We ran r²SCAN on rhombohedral Pb₄SnSe₃Te₂ (R3m, rhombohedral) (-1.5% biaxial strain in the (11-20) plane) and found that its calculated band gap Eg is 0.36 eV.
We ran MS0 on tetragonal Sc₅MnPd₄ (P4/mmm, tetragonal) (spins ferromagnetic) and found that its calculated band gap Eg is 0.00 eV.
When K2AgRhCl6 (Fm-3m) is calculated with SCAN, the calculated band gap Eg is 1.22 eV.
When monoclinic In₅P₂Bi₂Sb (C2, monoclinic) (+1.5% biaxial strain in the (001) plane) is calculated with HSE06, the calculated band gap Eg is 0.00 eV.
When trigonal Ir₂CoNiSi₂ (P3m1, trigonal) is calculated with r2SCAN-L, the calculated band gap Eg is 0.00 eV.
We ran B3LYP on hexagonal BaGe₃O₄ (P6̄2c, hexagonal) (+2.4% biaxial strain in the (10-10) plane, other dimensions held) and found that its calculated band gap Eg is 3.75 eV.
We ran r²SCAN on trigonal CaCu₂Se₂ (P3̄m1, trigonal) and found that its calculated band gap Eg is 1.17 eV.
We ran HSE06 on monoclinic VMo₂Mn₆Si₃ (C2/m, monoclinic) and found that its calculated band gap Eg is 0.00 eV.
We ran MVS on orthorhombic MoO₃ (molybdic anhydride) (Cmcm, orthorhombic) (-1% uniaxial strain along [100]) and found that its calculated band gap Eg is 0.42 eV. Experimentally, unstrained MoO3 (α) has a band gap of 3.0 eV (approximate, reported values vary from 2.7 to 3.2 eV).
We ran GGA-PBEsol on tetragonal LaFeSi (P4/nmm, tetragonal) (-1.5% biaxial strain in the (100) plane) and found that its calculated band gap Eg is 0.00 eV.
We ran TM on tetragonal NbW₂Al (P4/mmm, tetragonal) (P4/mmm order with 67% unlike pairs) and found that its calculated band gap Eg is 0.00 eV.
We ran WC on rhombohedral ThBi (R3̄m, rhombohedral) and found that its calculated band gap Eg is 0.00 eV.
When monoclinic PdPtBi₂O₈ (P2/m, monoclinic) is calculated with HSE06, the calculated band gap Eg is 0.00 eV.
When trigonal Ti₄S₅Se₂Te (P3m1, trigonal) (on the lattice of Mo4S5Se2Te) is calculated with r2SCAN+D3(BJ), the calculated band gap Eg is 0.00 eV.
We ran HSE06 on rhombohedral In₃Al₂P₅ (R3m, rhombohedral) (-3% biaxial strain in the (11-20) plane) and found that its calculated band gap Eg is 1.42 eV. In the lab, In3Al2P5 (alloy, P63mc) shows a band gap of 2.23 eV (nanostructure, 300 K, photoluminescence).
We ran sX-LDA on β-gallium sesquiselenide (+3.6% shear strain between [100] and [010]) and found that its calculated band gap Eg is 1.75 eV. In experiments on unstrained Ga2Se3 (β, Cc), the band gap is 1.96 eV (300 K, indirect, electroabsorption).
When Al4TeSe5 (C2) is calculated with HSE03, the calculated band gap Eg is 1.50 eV.
We ran mBEEF on Se (C2/m) and found that its calculated band gap Eg is 0.00 eV. When Se (P3121) is measured, the band gap is 1.74 eV.
We ran evGW0@r2SCAN on tetragonal CsAuSe₂ (P4/mbm, tetragonal) (at 1 GPa) and found that its calculated band gap Eg is 2.28 eV.
We ran TPSS on tetragonal Ti₆InGaN₂ (P4/mmm, tetragonal) and found that its calculated band gap Eg is 0.00 eV.
We ran r2SCAN+rVV10 on monoclinic AlIn₃N₃As (Pm, monoclinic) and found that its calculated band gap Eg is 0.00 eV.
When Al3GaBP5 (Cm) (-1% uniaxial strain along [001]) is calculated with TASK, the calculated band gap Eg is 1.63 eV.
When cubic SrHfSn₂O₆ (F4̄3m, cubic) is calculated with PBE0, the calculated band gap Eg is 4.69 eV.
When orthorhombic LiNi₂ (Imma, orthorhombic) is calculated with HSE06, the calculated band gap Eg is 0.00 eV.
We ran r²SCAN on α-elemental bismuth (+2.25% shear strain between [1-100] and [11-20]) and found that its calculated band gap Eg is 0.00 eV. When unstrained Bi (R-3m) is measured, the smallest direct gap is 0.01 eV (0 K, L-point gap of a semimetal, indirect band overlap).
We ran GFN1-xTB (tight binding) on 33R-SiC (R3m) (at 8 GPa) and found that its calculated band gap Eg is 2.26 eV. In the lab, SiC (33R, R3m) at ambient pressure shows a band gap of 3.0 eV.
We ran r²SCAN on monoclinic Co₂Pd₂Ni₃ (C2/m, monoclinic) and found that its calculated band gap Eg is 0.00 eV.
When trigonal FeGa₂S₄ (iron thiogallate) (P3̄m1, trigonal) (spins ferromagnetic) is calculated with SOGGA11, the calculated band gap Eg is 0.00 eV.
We ran r²SCAN on tetragonal Zn₂SnSiBi₄ (I4̄, tetragonal) and found that its calculated band gap Eg is 0.00 eV.
We ran MVS on trigonal CoPd₃Sn₄ (P3̄m1, trigonal) (on the lattice of CoCu3Sn4) and found that its calculated band gap Eg is 0.00 eV.
We ran PBEsol+DMFT on hexagonal MnO (manganous oxide) (P6₃mc, hexagonal) and found that its calculated band gap Eg is 2.34 eV. Measurements on MnO (Fm-3m) find a band gap of 3.6 eV.
We ran r²SCAN on monoclinic AgCu₂AsTe₃S (Cm, monoclinic) and found that its calculated band gap Eg is 0.00 eV.